formula; space group; system; theory; result; experimental value
MgZn₇O₈; F4̄3m; -; r²SCAN; magnetic moment 0.00 μB per atom; -
1T-titanium diselenide; -; -; r²SCAN; "RMS Fermi velocity v_F,rms 3.85 10⁵ m/s; intraband plasma frequency for a-axis polarisation 2.31 eV; intraband plasma frequency for b-axis polarisation 2.31 eV; c-axis plasma frequency 0.89 eV"; -
Ba₂PdO₃; Immm; -; r2SCAN+rVV10; average volume per atom 17.2 Å³/atom; volume = 17.39 Å³/atom (diffraction)
Si₃F₁₀; P1̄; -; r2SCAN with independent particles and HSE06's gap, at long wavelengths; "independent-particle birefringence Δn in the long-wavelength limit 0.192; static refractive index in the independent-particle approximation 1.37"; -
ScTe (scandium monotelluride); Fm3̄m; -; r2SCAN+rVV10; "theoretical density 5.70 g/cc; E_hull (compound itself excluded from the hull) 76 meV/atom; cohesive energy 4.65 eV atom⁻¹; electronic DOS g(E_F) 0.73 per eV per atom"; ScTe (hexagonal, P63/mmc): density = 5.65 g/cm³ (298 K)
AuZn2; Pnma; -; r²SCAN; magnetic moment 0.00 μB per atom; -
Ag₃GaAl₄; R3̄m; -; r²SCAN; K_0 94 GPa; -
SrNiSi₃; I4mm; -; r²SCAN; K_0 97 GPa; -
BaSr₃Al₂Ir₂SbAsO₆; P4mm; -; r²SCAN; ΔE_f -2.35 eV atom⁻¹; -
PbGa₂Al₂O₇; C2/c; -; r²SCAN; K_0 112 GPa; -
KBaSr₂Ca₄Nb₈O₂₄; Pmmm; -; r²SCAN; K_0 184 GPa; -
K₂(NO₃)(N₃); P4̄2₁m; -; r2SCAN+rVV10; ΔE_f -0.71 eV atom⁻¹; -
InGaSe₃; R3m; -; r2SCAN+rVV10; ΔE_f -0.67 eV atom⁻¹; -
IrPd₂Ag; P4/mmm; -; r²SCAN; ΔE_f 0.10 eV atom⁻¹; -
GeTe₃O₈; Ia3̄; -; r²SCAN; "electron density-of-states effective mass 1.24 m_e; DOS effective mass m_d* for holes 13.37 m_e; closest approach in energy of the next band to the lowest conduction band in the vicinity of the CBM 0.07 eV; electron effective mass in the lightest direction 1.33 m_e; heaviest principal electron mass 1.33 m_e; absolute CBM offset between spin channels 0.00 eV"; -
Ba2SrNi3O9; R-3c; temperature: 600, bands: hse06, carriers: electrons, doping: 19; AMSET without the carriers' screening of phonons (r2SCAN's bands fitted to HSE06's, with spin-orbit coupling); "thermoelectric power from AMSET for 10¹⁹ electrons/cm³ at 600 K -562 μV/K; peak n-type thermoelectric power factor S²σ at 600 K from AMSET 2.8 μW/(cm K²); peak n-type thermoelectric power factor S²σ at 600 K along the most favorable axis, from AMSET 3.9 μW/(cm K²); ratio of the maximum n-type power factor along the best axis to the worst-axis power factor at the same carrier concentration (AMSET, 600 K) 6.6; maximum figure of merit zT under electron doping at 600 K using an assumed lattice thermal conductivity 0.16"; -